SrRuO3 (space group I4/mcm), +2% biaxial strain in the (001) plane
functional: rev-vdW-DF2
magnetic moment: 0.33 μB/atom
measured: unstrained SrRuO3 (orthorhombic perovskite, Pnma): saturation moment per atom 0.32 μB (single crystal, magnetization)

Ca$_7$NiIr$_2$O$_{12}$ (space group R32, #155)
functional: r2SCAN
magnetic moment: 0.00 μB/atom

FeNiB (space group Ima2)
functional: PBEsol
magnetic moment: 0.68 μB/atom

Co2PtAl (space group Pmmm)
functional: r²SCAN+rVV10
magnetic moment: 0.80 μB/atom

alpha-manganese monotelluride (space group P6$_3$/mmc, #194), under uniaxial strain of -3% in the [0001] direction
functional: PW91
magnetic moment: 0.00 μB/atom

La$_2$LuCr$_3$O$_9$ (space group P6$_3$cm, #185)
functional: r2SCAN
magnetic moment: 0.00 μB/atom

BiRuFe$_2$O$_6$ (space group R3, #146), (0001) plane strained biaxially by +3%, remaining dimensions unchanged
functional: PBEsol
magnetic moment: 0.10 μB/atom

ReAg$_2$Cl$_6$ (space group R$\bar{3}$, #148), (0001) plane strained biaxially by -2.4%, remaining dimensions unchanged
functional: rev-vdW-DF2
magnetic moment: 0.33 μB/atom

CdCr2SiO6 (space group P-3m1)
functional: PBEsol
magnetic moment: 0.41 μB/atom

La$_2$FeVO$_6$ (space group P4/mmm, #123)
functional: vdW-DF-cx
magnetic moment: 0.44 μB/atom

MnFeF$_4$ (space group P$\bar{4}$m2, #115)
functional: r2SCAN
magnetic moment: 0.00 μB/atom

Ni$_3$Fe (space group R$\bar{3}$m, #166), (0001) biaxial strain, ε = +1%
functional: PBE
magnetic moment: 1.09 μB/atom
measured: unstrained Ni3Fe (Pm-3m): saturation moment per atom 1.183 μB (magnetic induction)

BaSrFeBiO$_6$ (space group F$\bar{4}$3m, #216), under uniaxial strain of +1% in the [110] direction
functional: vdW-DF-cx
remark: not the ground state
magnetic moment: 0.30 μB/atom

cobalt metal (space group I4/mmm, #139)
functional: PBE
magnetic moment: 1.69 μB/atom
measured: Co (P63/mmc): saturation moment per atom 1.71 μB

nickel(II) metavanadate, isolated sheet
functional: PBEsol+U
magnetic moment: 0.22 μB/atom

NaLiMn$_2$O$_4$ (space group P2, #3), under uniaxial strain of -3% in the [001] direction
functional: r2SCAN
magnetic moment: 0.00 μB/atom

MoPI (space group P$\bar{6}$m2, #187)
functional: LDA
magnetic moment: 0.31 μB/atom

RbCaCo$_4$P$_4$ (space group P4/mmm, #123)
functional: PBE
magnetic moment: 0.05 μB/atom

NiSn (space group Pm-3m), on the lattice of NiAl
functional: SCAN
magnetic moment: 0.00 μB/atom

caesium hexachlororuthenate(IV) (space group Fm$\bar{3}$m, #225), under uniaxial strain of +1.5% in the [001] direction
functional: TPSS
magnetic moment: 0.22 μB/atom

MnNiSe$_2$ (space group R3m, #160)
functional: LDA
magnetic moment: 0.78 μB/atom

CaMn3Te4 (space group P-3m1)
functional: PBE
remark: not the ground state
magnetic moment: 1.62 μB/atom

PdFe (space group R-3m)
functional: r2SCAN
remark: not the ground state
magnetic moment: 0.00 μB/atom
measured: Fe0.5Pd0.5 (alloy, Fm-3m): saturation moment per atom 1.586 μB

MnHf$_3$O$_4$F$_6$ (space group Fm$\bar{3}$m, #225)
functional: PBE+U
magnetic moment: 0.00 μB/atom